First-principles data

Q: What does DFT (PBEsol) give for 3R-CaGe2 in R-3m?
A: The c13 is 25.87 GPa, the c33 is 116.5 GPa, the c44 is 41.41 GPa, the ν_VRH is 0.202, the longitudinal wave velocity of the polycrystalline aggregate is 5.008 km/s and the v_t (polycrystal) is 3.060 km/s.

Task: estimate the DFT (PBEsol) result for YIr₂In in P6₃/mmc, No. 194.
Answer: density of states within about 0.2 eV of the Fermi energy 1.187 states/eV per atom

Task: estimate the SevenNet-0 (machine-learned potential) result for NbAg₈ in I4/mmm, No. 139.
Answer: c44 25.53 GPa, ν_VRH 0.407, longitudinal wave velocity of the polycrystalline aggregate 3.529 km/s, v_t (polycrystal) 1.398 km/s and θ_D from the mean sound velocity 180.3 K

Task: estimate the hybrid DFT (HSE06) result for Ti2Nb2IrCu in P4/mmm.
Answer: enthalpy of formation -0.31 eV/atom

Q: What does rev-vdW-DF2 give for Zr₂I₄BrCl in Pm, No. 6 (P = 3 GPa)?
A: The cell volume per atom is 30.6 Å³/atom.

Experiment gives unstrained FeCo2Ga (Fm-3m) a volume of 11.80 Å³/atom (diffraction).
Q: What does PET-OMat-S (machine-learned potential) give for FeCo2Ga in Fm-3m (-0.8% biaxial strain in the (001) plane)?
A: The cell volume per atom is 11.6 Å³/atom.

Q: What does hybrid DFT (HSE06) give for BaSrAg2Au2Sn2Se8 in P2 (+1% biaxial strain in the (001) plane)?
A: The calculated minimum vertical band gap is 1.142 eV, the E_strained − E_unstrained is 1.012 meV/atom and the average in-plane normal stress (+ tensile, − compressive) is 0.385 GPa.

Task: estimate the DFT (PBEsol) result for TiNbO4 in I-4m2.
Answer: electron spin polarization in an energy window around E_F 50.83 % and largest local spin magnetic moment μ_spin 0.385 Bohr magnetons

Task: estimate the PET-OMat-S (machine-learned potential) result for WNi₂ in I4/mmm, No. 139 (remark: without LO-TO splitting).
Answer: maximum zone-center phonon frequency (no LO-TO splitting) 261 cm-1

Q: What does HISS give for PuAl₃ in R-3m, No. 166 (remark: not the ground state)?
A: The magnetic moment per atom is 1.28 Bohr magnetons per atom.

Q: What does PBEsol+DMFT give for TaNbVWTe₈ in Cm, No. 8?
A: The maximum dynamically screened moment of a d shell in the paramagnetic state is 1.060 Bohr magnetons, the largest equal-time local magnetic moment of any d shell is 2.121 Bohr magnetons and the quasiparticle mass enhancement factor m*/m_b is 1.518.

Task: estimate the DFT (r2SCAN) result for LuCuO3 in Pbcm.
Answer: enthalpy of formation -2.29 eV/atom

Q: What does DFT (r2SCAN) give for CsInCdCl₆ in P312, No. 149?
A: The CBM effective mass is 0.71 m_e.

Task: estimate the DFT (r2SCAN) result for CrGeO4 in P-421m.
Answer: magnetic moment per atom 0.33 Bohr magnetons per atom

Q: What does hybrid DFT (HSE06) give for FeRuPt₄Ni₄ in P4mm, No. 99 (under biaxial strain of +1.5% in the (110) plane, other dimensions fixed)?
A: The magnetic moment per atom is 1.09 Bohr magnetons per atom.

Q: What does MACE-MPA-0+D3(BJ) (machine-learned potential) give for BaLuAgS₃ in Cmcm, No. 63 (biaxial ε_∥ = +1%, (001) plane)?
A: The E_strained − E_unstrained is 1.771 meV/atom and the average in-plane normal stress (+ tensile, − compressive) is 1.211 GPa.